RuNiGe₂ in No. 26, biaxially strained by +2.4% in the (001) plane; r²SCAN; volume 14.4 Å³/atom
brucite-type H₂NiO₂; rVV10; volume 7.8 Å³/atom; vs experiment: volume 7.80 Å³/atom (293 K, diffraction)